crystal; symmetry; system; expt.; method; remark; result
tetragonal BaAg₂Br₈; I422; -; -; SevenNet-l3i5 (machine-learned potential); -; volume 35.8 Å³ per atom
Ca2OsO6; P-3; on the lattice of Sr2OsO6; -; r2SCAN+D3(BJ); -; "lowest optical phonon at the zone centre (negative if imaginary) 83.52 cm⁻¹; mean electronic relative permittivity 6.653; long-wavelength refractive index (mean over directions) 2.579"
hexagonal TiPtGe; P6₃/mmc; -; -; PET-OMAD-S (machine-learned potential); -; volume 15.0 Å³ per atom
Ba2YO3F; P4/nmm; -; -; rev-vdW-DF2; -; theoretical band gap 3.40 eV
orthorhombic ordered Cd₀.₆Zn₀.₄Se₀.₄Te₀.₆; Imm2; -; -; DFT-LDA; -; formation energy -0.45 eV per atom
tetragonal In₂Ga₂BAs₅; I-4m2; -; -; LAK; -; hole mass (harmonic mean over directions) 0.126 m_e
Na2MgSiSe4; I-42m; -; -; DFT (PBEsol); -; "hole mass (harmonic mean over directions) 0.793 m_e; shear modulus (Hill average) 13.26 GPa; Young's modulus (Hill average) 34.73 GPa; elastic constant C11 41.29 GPa; elastic constant C12 24.92 GPa"
orthorhombic Sr₂Zn₃Ge; Pmm2; -; -; PET-OMat-S (machine-learned potential); -; lowest optical phonon at the zone centre (negative if imaginary) 65.92 cm⁻¹
tetragonal ordered Zr₂Si₀.₅Ge₀.₅; I422; -; -; DFT-LDA; -; volume 18.7 Å³ per atom
triclinic BaAu₂SiO₃Se; P1; -; -; r2SCAN meta-GGA; -; formation energy -1.62 eV per atom
monoclinic Y₂Se₃; C2/m; biaxially strained by +3% in the (001) plane; -; PET-OMat-S (machine-learned potential); -; lowest optical phonon at the zone centre (negative if imaginary) 65.23 cm⁻¹
alpha-WO₃; P4/ncc; -; "a = 5.288, c = 7.863 Å (diffraction); WO3 (P21/c): density = 7.16 g/cm³ (specific gravity)"; r2SCAN meta-GGA; -; "lattice constant a 5.221 Å; lattice constant c 7.947 Å; density 7.110 g/cm³; mean distance to the nearest neighbour 1.818 Å; longest distance from O to its first shell of neighbours 1.896 Å"
orthorhombic Ca₂SnO₄; Pbam; -; band gap = 5.05 eV; DFT-LDA; -; theoretical band gap 2.82 eV
trigonal Pd₉Mg₂Zn; P-3m1; -; -; r2SCAN meta-GGA; -; "density 9.914 g/cm³; mean distance to the nearest neighbour 2.742 Å; lattice constant a 5.537 Å; lattice constant c 6.762 Å; mean distance from Zn to its 12 nearest neighbours 2.751 Å; mean distance from Mg to its 12 nearest neighbours 2.773 Å"
monoclinic Rb₄HCl₂Br; P2/m; -; -; PBEsol0; -; theoretical band gap 5.10 eV
monoclinic VTe₄; C2/c; -; -; HSE06+D3(BJ); -; net magnetic moment 0.20 μB per atom
triclinic ordered SrAl₁.₅Ga₂.₅S₇; P1; -; -; DFT (PBEsol); -; "highest zone-centre vibration of the computed cell 501.7 cm⁻¹; energy of mixing from SrGa4S7 and SrAl4S7 in the C2/c structure 0.927 meV/atom"
orthorhombic TlLiCu₂Br₄; I222; -; -; MS2; -; theoretical smallest direct gap 2.470 eV
rhombohedral Hf₂TaCN; R3m; in the Hf₂ZrCN lattice; -; DFT (PBEsol); -; resistivity times mean free path, ρλ (along c) 18.66 10⁻¹⁶ Ω m²
Ba2Ru; P63mc; -; -; PET-OMat-S (machine-learned potential); doubtful: it relaxed to a cell whose proportions differ from the given one's by over 8%; formation energy 0.56 eV per atom
monoclinic Sc₂Te₂Se; Cc; -; -; HSE06 hybrid DFT; -; volume 28.2 Å³ per atom
trigonal ordered Ga₀.₅Al₀.₅P; P3m1; +2.4% shear deformation between [1-100] and [0001]; -; PET-OMAD-S (machine-learned potential); -; "energy relative to the unstrained cell 1.356 meV/atom; shear stress 0.874 GPa"
orthorhombic Ca₃CdO₄; Cmmm; -; -; DFT (PBEsol); -; static dielectric constant 16.3
α-CF₄; C2/c; P = 4 GPa; -; HSE06+D3; -; theoretical band gap 12.58 eV